Computed values

* Cs2TeBr4I2 (space group I4/mmm): DFT-r2SCAN direction-averaged optical dielectric constant 4.082, n_∞ (orientational average) 2.020
* NbNaS2 (space group P-6m2): DFT-PBEsol cell volume per atom 17.6 A^3/atom; vs experimental value: NbNaS2 (P63/mmc): volume = 17.81 Å³/atom (diffraction)